First-principles data

With r2SCAN, we obtain for ZrTiMn₂Co₂ [No. 115] (superlattice with 2/2 periodicity) (remark: doubtful) a longitudinal speed of sound in a polycrystal of 5.391 km/s, a transverse speed of sound in a polycrystal of 3.130 km/s and an elastic Debye temperature of 425.7 K.
Calculations on rock-salt lead(II) selenide [No. 225] with PBEsol yield a longitudinal speed of sound in a polycrystal of 3.358 km/s, a transverse speed of sound in a polycrystal of 1.904 km/s and an elastic Debye temperature of 206.6 K. Experiment gives it a longitudinal speed of sound of 3200 m/s, or 3.2 km/s (300 K, ultrasonic pulse-echo), a transverse speed of sound of 1750 m/s (300 K, ultrasonic pulse-echo) and a Debye temperature of 138 K (cubic, single crystal).
Calculations on TaNbCr4 [F-43m] with SevenNet-l3i5 (machine-learned potential) yield a longitudinal speed of sound in a polycrystal of 5.681 km/s, a transverse speed of sound in a polycrystal of 2.551 km/s and an elastic Debye temperature of 355.6 K.
With PBEsol, we obtain for Mn₂FeAl [No. 123] a longitudinal speed of sound in a polycrystal of 6.814 km/s, a transverse speed of sound in a polycrystal of 3.791 km/s and an elastic Debye temperature of 556.0 K.
Calculations on zinc-blende HgSe [F-43m] with LDA yield a longitudinal speed of sound in a polycrystal of 3.056 km/s, a transverse speed of sound in a polycrystal of 1.339 km/s and an elastic Debye temperature of 148.2 K. Experiment gives it a Debye temperature of 151 K (from elastic constants, 10 MHz pulse-echo elastic constants).
Calculations on Ga₄Se₄TeS [No. 44] (superlattice with 1/1 periodicity) with PBEsol yield a longitudinal speed of sound in a polycrystal of 3.173 km/s, a transverse speed of sound in a polycrystal of 1.839 km/s and an elastic Debye temperature of 200.4 K.
With PET-OMat-S (machine-learned potential), we obtain for NbCoSi [F-43m] a longitudinal speed of sound in a polycrystal of 7.070 km/s, a transverse speed of sound in a polycrystal of 3.799 km/s and an elastic Debye temperature of 512.1 K.